First-principles data

Q: What does LDA (VWN)+SOC give for CaZn2Sn [Fm-3m] (remark: doubtful)?
A: The mean Fermi velocity ⟨v_F⟩ is 6.511 10⁵ m/s.

Task: estimate the PBEsol result for Ba2InO4 [I4/mmm].
Answer: ΔE_f -2.10 eV/atom

Q: What does PBEsol give for ordered ZnSe0.5Te0.5 [Pmmn] (remark: without LO-TO splitting)?
A: The ω_max(Γ) is 157 cm^-1.

Task: estimate the HSE06 result for MgZn2Te3 [Cmc21].
Answer: calculated bandgap 2.61 eV

Q: What does HSE06 give for wurtzite BeS [P63mc] (at 1.5 GPa)?
A: The calculated bandgap is 4.61 eV.
When BeS (F-43m) at ambient pressure is measured, the band gap is 5.5 eV.

Task: estimate the PBEsol result for HgBeZn2S2Se2 [P2] (applied [001]–[010] shear of +1.5%).
Answer: calculated smallest direct gap 1.073 eV

Task: estimate the N12-SX result for TiTe2 [P63mc] ((0001) plane strained biaxially by +4.5%).
Answer: calculated bandgap 0.00 eV
When unstrained TiTe2 (P-3m1) is measured, the band gap is 0 eV (metallic, no gap).

Task: estimate the MACE-MPA-0 (machine-learned potential) result for CsKGeCl6 [F-43m].
Answer: Debye temperature from elastic constants 150.2 K

Task: estimate the LDA result for TiNiAl2 [P4/mmm].
Answer: atomic volume 13.3 Å³ per atom

Task: estimate the MACE-MPA-0 (machine-learned potential) result for Y4AgZn [P4/mmm].
Answer: bulk modulus B 49 GPa

Q: What does PBEsol give for CdHg3S2Te2 [Amm2]?
A: The bulk modulus B is 49 GPa.

Q: What does LDA give for Ca2MgS3 [P-3m1]?
A: The average high-frequency dielectric constant is 5.403, the n_∞ (orientational average) is 2.325 and the extraordinary minus ordinary refractive index is 0.007.

Q: What does PET-MAD-S 1.6 (machine-learned potential) give for Pt3Ag2Cu [P-3m1] (+2% uniaxial strain parallel to [11-20])?
A: The lowest optical phonon frequency at Γ (imaginary shown as negative) is 28.66 cm^-1.

Task: estimate the PET-OMat-S (machine-learned potential) result for ordered GaP0.6Sb0.4 [R3m].
Answer: lowest optical phonon frequency at Γ (imaginary shown as negative) 34.98 cm^-1

Q: What does HSE06 give for ordered CdS0.5Te0.5 [Pmn21]?
A: The maximum distance from Cd to its first-shell neighbors is 2.835 Å.

Q: What does AM05 give for ordered Rb0.5Cs0.5Ag2P [I-4m2]?
A: The conduction-band effective mass is 0.24 m0.

Q: What does mBEEF give for LuHfGe4 [Pm]?
A: The D(E) averaged from about 0.2 eV below to about 0.2 eV above E_F is 0.274 states/eV per atom.

Q: What does r2SCAN give for CsRb3Sr2Ca2As4 [Fmm2]?
A: The atomic volume is 37.9 Å³ per atom.

Q: What does r2SCAN+D3(BJ) give for InAsSb2Se2Te4 [Pm]?
A: The average distance from the As site to its 5 nearest neighbors is 2.809 Å.

Q: What does M11 give for Cs2HfCl4Br2 [C2/m] ((100) plane strained biaxially by +1%)?
A: The calculated bandgap is 10.22 eV.

Q: What does r2SCAN give for YVO4 [I41/amd] (at 1.5 GPa)?
A: The calculated bandgap is 3.31 eV.
Experiment gives YVO4 (I41/amd) at ambient pressure a band gap of 3.7 eV (host lattice of activated phosphor).

Q: What does r2SCAN+SOC give for LaCo3Pd2 [Cmmm]?
A: The total magnetic moment per atom is 0.84 μ_B/atom.

Q: What does PET-OMat-S (machine-learned potential) give for Y2CuTe [R3m]?
A: The elastic modulus C44 is 40.33 GPa, the isotropic Poisson ratio (VRH) is 0.315, the longitudinal sound speed in the polycrystalline material is 3.994 km/s, the isotropic aggregate V_S is 2.076 km/s and the Debye temperature from elastic constants is 231.1 K.

Task: estimate the PET-MAD-S 1.6 (machine-learned potential) result for NaInSnF6 [P312] (remark: without LO-TO splitting).
Answer: ω_max(Γ) 539 cm^-1